Computed values

We ran DFT-PBEsol on quartz (silicon(IV) oxide) (space group P3221, no. 154) and found that its transverse acoustic velocity vT in polycrystalline form is 3.916 km s⁻¹ and its θD from the mean sound velocity is 540.6 K. In the lab, it shows a transverse speed of sound of 4.09 km/s (295 K, Voigt-Reuss-Hill average of measured elastic constants) and a Debye temperature of 558 K (α-quartz, low-temperature limit). We ran WC on hexagonal ordered KCd0.5Zn0.5As (space group P-6m2, no. 187) (remark: doubtful: the cell is unstable against strain in DFT) and found that its VRH shear modulus G is 15.76 GPa, its polycrystalline Young's modulus (Hill) is 40.41 GPa, its elastic tensor component C11 is 73.63 GPa, its elastic tensor component C12 is 46.21 GPa, its elastic tensor component C13 is 11.04 GPa and its elastic tensor component C33 is 33.57 GPa. When orthorhombic ordered Hf0.25Zr0.25Ti0.5O2 (space group Cmm2, no. 35) is calculated with DFT-PBEsol (remark: without LO-TO splitting), the highest Γ-point phonon frequency is 788 cm^-1. We ran DFT-PBE on La5YO9 (space group P3m1) (-1.5% biaxial strain in the (11-20) plane) and found that its calculated band-gap energy is 3.82 eV. We ran MACE-MPA-0 (machine-learned potential) on RuAl2B6 (space group R-3m) and found that its wavenumber of the lowest-lying optical phonon at the Brillouin zone centre (negative if imaginary) is -80.80 cm^-1. When tetragonal ordered PbS0.25Se0.75 (space group P4/mmm, no. 123) is calculated with DFT-PBE, the calculated band-gap energy is 0.19 eV. We ran DFT-PBEsol on wurtzite magnesium monoxide (-2.4% axial strain in the [1-100] direction) (remark: without LO-TO splitting) and found that its highest Γ-point phonon frequency is 534 cm^-1. When unstrained MgO (rocksalt, Fm-3m) is measured, the highest zone-centre phonon is 401 cm⁻¹ (powder, IR absorption). We ran DFT (r2SCAN) on trigonal silver aluminum disulfide (AgAlS2) (space group P3m1, no. 156) (ε = +2% along [1-100], all other strain components zero) and found that its electron effective mass is 0.22 m_e.